Compound & Space group & Case & Functional & Remark & Result & experiment \\
\hline
In$_{5}$GaP$_{3}$As$_{3}$ & Cm & - & PET-MAD-S 1.6 (machine-learned potential) & - & bulk modulus 61 GPa & - \\
hcp zirconium & - & - & optB88-vdW & - & density of states within about 0.2 eV of the Fermi energy 1.167 states/eV per atom & - \\
CuTlF4 & Cmmm & at 1 GPa & LDA+U & - & density of states within about 0.2 eV of the Fermi energy 0.219 states/eV per atom; spin polarization near the Fermi level -3.71 %; largest atomic spin magnetic moment 0.713 Bohr magnetons & - \\
VNbO4 & Cmmm & - & DFT (PBE) & - & net magnetization 0.32 μ_B/atom & - \\
Ni2Cu3 & C2/m & - & DFT (PBEsol) & - & formation energy from the elements 0.02 eV atom⁻¹ & - \\
PtNi$_{5}$ & P2/m & +1.5% strain applied along the [010] axis & DFT (PBE) & - & net magnetization 0.59 μ_B/atom & - \\
Ni$_{3}$Au & R$\bar{3}$m & - & DFT (PBEsol) & - & atomic volume 12.4 Å³ per atom & - \\
ordered W$_{0.5}$Mo$_{0.5}$O$_{3}$ & - & 2D slab, biaxial in-plane strain ε = -2% & DFT (PBEsol) & - & calculated E$_{g}$^dir 1.794 eV & - \\
Ni6BSi2 & P-62m & -0.8% biaxial strain in the (10-10) plane & DFT (PBEsol) & - & density of states within about 0.2 eV of the Fermi energy 0.442 states/eV per atom; ΔE vs. the undeformed cell 1.374 meV atom⁻¹; average in-plane normal stress (+ tensile, − compressive) -2.513 GPa & - \\
ordered W$_{0.5}$Mo$_{0.5}$Te$_{2}$ & Pmma & -1% strain applied along the [001] axis & rVV10 & - & atomic volume 26.5 Å³ per atom & - \\
Sr$_{2}$ZrTiO$_{6}$ & I4/m & uniaxial [110] strain of -2.25%, laterally clamped & rev-vdW-DF2 & doubtful & orientationally averaged effective hole mass (harmonic average) 2.039 m_e & - \\
BaCaNb$_{2}$O$_{6}$ & P4/mmm & - & DFT (LDA) & doubtful & density of states within about 0.2 eV of the Fermi energy 0.244 states/eV per atom & - \\
B$_{2}$NP & P$\bar{6}$m2 & - & rev-vdW-DF2 & - & atomic volume 12.3 Å³ per atom & - \\
yttrium monoaluminate (YAlO$_{3}$) & R32 & - & HSE06@PBE & - & calculated E$_{g}$^dir 6.165 eV & - \\
theta-CuGa$_{2}$ & P4/mmm & - & DFT (LDA) & - & atomic volume 14.7 Å³ per atom & volume = 15.59 Å³/atom (diffraction) \\
CuPt-ordered Ga$_{0.5}$Al$_{0.5}$As & - & -3% strain applied along the [1$\bar{1}$00] axis & PBE+D3(BJ) & - & ΔE vs. the undeformed cell 7.082 meV atom⁻¹; uniaxial stress (tension positive) -3.272 GPa & - \\
SrPbTi$_{2}$O$_{6}$ & Pmm2 & (100) biaxial strain, ε = +1.6% & DFT (PBEsol) & - & lowest zone-center optical phonon frequency (negative if imaginary) 27.95 cm-1; one-third of the trace of the high-frequency dielectric tensor 6.506; n$_{avg}$ (long-wavelength limit, mean over directions) 2.551 & Pb0.5Sr0.5TiO3 (alloy): refractive index = 2.27 (film, at 532 nm) \\
Mo4SSeTe6 & No. 156 & - & DFT (PBEsol) & doubtful: it includes the strain energy of another functional's geometry & formation energy from the elements -0.32 eV atom⁻¹ & - \\
InGa$_{2}$B$_{2}$P$_{5}$ & I$\bar{4}$m2 & (001) biaxial strain, ε = -0.5% & rev-vdW-DF2 & - & calculated E$_{g}$^dir 0.452 eV & - \\
InB$_{5}$P$_{6}$ & Amm2 & - & r2SCAN+D3(BJ) & - & density of states within about 0.4 eV of the Fermi energy 0.090 states/eV per atom & - \\
InAl$_{2}$Sb$_{3}$ & P3m1 & +0.5% strain applied along the [0001] axis & PBE+D3 & - & calculated E$_{g}$^dir 0.543 eV & - \\
In$_{2}$GeS & R3m & - & DFT (LDA) & - & formation energy from the elements -0.18 eV atom⁻¹ & - \\
gallium monoselenide (GaSe) & - & 2D slab & hybrid DFT (HSE06) & - & electron affinity 3.24 eV & - \\
TiSSe & - & 2D slab, with the lattice vectors of SnSSe & DFT (LDA) & doubtful & ionization potential (IP) 5.80 eV & - \\
HfMoN$_{2}$ & P$\bar{6}$m2 & -0.8% strain applied along the [1$\bar{1}$00] axis & DFT (r2SCAN) & - & calculated electronic band gap 0.00 eV & - \\
TiVO$_{4}$ & I4$_{1}$md & (001) biaxial strain, ε = +2.25% & DFT (PBEsol) & doubtful & ΔE vs. the undeformed cell 11.39 meV atom⁻¹ & - \\
SnSiGe2 & P3m1 & - & GFN1-xTB (tight binding) & - & atomic volume 25.4 Å³ per atom & - \\
SnGe & F-43m & at 3 GPa & GFN1-xTB (tight binding) & - & atomic volume 27.1 Å³ per atom & - \\
Ba2TiSnO6 & P4mm & - & DFT (PBEsol) & without LO-TO splitting & highest optical phonon frequency at Γ 721 cm-1 & - \\
rock salt caesium bromide & Fm$\bar{3}$m & - & DFT (PBEsol) & - & density ρ 3.805 g/cm³; mean nearest-neighbor separation 3.594 Å; lattice constant a 7.189 Å; mean distance d$_{avg}$ of the 6 nearest atoms from the Br site 3.594 Å & a = 7.23 Å (β, rock-salt); CsBr (Pm-3m): density = 4.44 g/cm³ (Tl-activated scintillator) \\
4H-carborundum & - & (0001) biaxial strain, ε = -1.5% & Vashishta (force field) & - & ΔE vs. the undeformed cell 6.851 meV atom⁻¹; average in-plane normal stress (+ tensile, − compressive) -7.325 GPa & - \\
ferroelectric lithium metaniobate & R3c & 6 GPa & DFT (PBE) & - & atomic volume 10.4 Å³ per atom & LiNbO3 (R3c) at ambient pressure: volume = 10.62 Å³/atom (300 K, diffraction) \\